Computed values

| crystal | symmetry | system | functional | remark | result | lab value |
|---|---|---|---|---|---|---|
| tetragonal PdNi2Al | No. 123 | - | AM05+SOC | - | net spin moment 0.15 Bohr magnetons per atom | - |
| Sr2TaNbF14 | Pm | +1.5% biaxial strain in the (001) plane | DFT-r2SCAN | - | d_max from Ta to its first coordination shell 2.014 Å; out-of-plane strain normal to (001) -1.114 % | - |
| Sr2PdZn | R3m | - | DFT-r2SCAN | - | ρ0 × λ (∥ c) 20.56 10⁻¹⁶ Ω m² | - |
| orthorhombic lithium zirconate | No. 65 | - | MACE-MPA-0 (machine-learned potential) | - | atomic volume 11.2 Å^3/atom | - |
| tetragonal KRbMg2Bi2 | No. 99 | - | DFT-r2SCAN | - | maximum zone-centre vibrational frequency of the computational cell 251.4 cm-1; mixing enthalpy with respect to P4/nmm RbMgBi and P4/nmm KMgBi 2.415 meV per atom | - |
| 10H-silicon carbide | No. 156 | +1% uniaxial strain along [0001] | DFT-PBEsol | - | calculated minimum direct band gap 3.000 eV | unstrained SiC (cubic, F-43m): smallest direct gap 6.0 eV (300 K) |
| rhombohedral CaZnSe2 | No. 166 | - | SG4 | - | hole effective mass (harmonic mean over directions) 0.314 mₑ; G_Hill 25.89 GPa; E_Hill 68.60 GPa; c11 99.79 GPa; c12 52.51 GPa | - |
| orthorhombic magnesium gallate | No. 63 | - | DFT-PBEsol | doubtful | hole effective mass (harmonic mean over directions) 1.614 mₑ | - |
| tetragonal BeAgAuGeS4 | No. 82 | - | CAM-B3LYP+SOC | without LO-TO splitting | highest phonon wavenumber at q = 0 (without LO–TO splitting) 546 cm-1 | - |
| tetragonal LaTiSiGe2 | No. 119 | - | DFT-PBEsol | - | K0 92 GPa | - |
| rhombohedral ordered Cd0.25Zn0.75O | No. 160 | - | DFT-HSE06 | - | lowest optical-branch frequency at the BZ center (negative for an imaginary mode) 46.90 cm-1 | - |
| triclinic Bi4O7 | No. 2 | -2% biaxial strain in the (001) plane | DFT-HSE06 | - | calculated band gap 2.18 eV | unstrained Bi4O7 (P-1): band gap 1.82 eV (powder, UV-vis diffuse reflectance) |
| rhombohedral MnCdSe2 | No. 166 | - | DFT-HSE06 | - | net spin moment 0.82 Bohr magnetons per atom | - |
| tetragonal Y2TiRh3 | No. 123 | - | DFT-PBEsol | - | ρλ figure of merit for basal-plane transport 13.73 10⁻¹⁶ Ω m²; ρ0 × λ (∥ c) 10.57 10⁻¹⁶ Ω m²; Poisson's ratio (Hill) 0.362; polycrystalline longitudinal sound velocity 4.838 km s⁻¹; polycrystalline shear wave velocity 2.248 km s⁻¹; θD from elastic constants 289.4 K | - |
| rhombohedral LiCrSe2 | No. 160 | - | DFT-r2SCAN | - | electron effective mass 0.65 mₑ | - |
| tetragonal CaNiRuSi2 | No. 119 | on the lattice of CaPdRuSi2 | DFT-HSE06 | - | calculated band gap 0.00 eV | - |
| tetragonal CuMnAs | No. 129 | - | MS-B86bl | not the ground state | D(E) averaged from about 0.2 eV below to about 0.2 eV above EF 0.494 states/eV per atom; spin polarisation in the vicinity of the Fermi level -19.02 %; largest local magnetic moment (spin contribution) 3.476 Bohr magnetons | CuMnAs (tetragonal Cu2Sb type, P4/nmm): ordered moment 3.6 μB (film, for Mn, 300 K, neutron diffraction) |
| rhombohedral WRu3C4 | No. 160 | - | r²SCAN+D3(BJ) | - | calculated band gap 0.00 eV | - |
| Pb3CdS2Se2 | R3m | +2.4% shear strain between [11-20] and [1-100] | DFT-r2SCAN | - | lowest optical-branch frequency at the BZ center (negative for an imaginary mode) 34.10 cm-1 | - |
| monoclinic HfPt3S3Se5 | No. 6 | - | rVV10 | without LO-TO splitting | highest phonon wavenumber at q = 0 (without LO–TO splitting) 332 cm-1 | - |
| trigonal Ti2SnSe6 | No. 164 | - | HSE06+D3(BJ) | without LO-TO splitting | highest phonon wavenumber at q = 0 (without LO–TO splitting) 325 cm-1 | - |
| monoclinic CdSn2IBr5 | No. 8 | - | rVV10 | - | ρ_calc 4.756 g/cc; average nearest-neighbor distance 2.947 Å; length of lattice vector a 14.69 Å; b lattice parameter 4.281 Å; length of lattice vector c 9.860 Å; β (conventional cell) 99.25 degrees | - |
| SbNTe | P21/c | - | sX-LDA | doubtful: the cell isn't fully relaxed | atomic volume 32.8 Å^3/atom | - |
| TiTa2C2 | Immm | - | DFT-r2SCAN | - | formation enthalpy -0.77 eV/atom | - |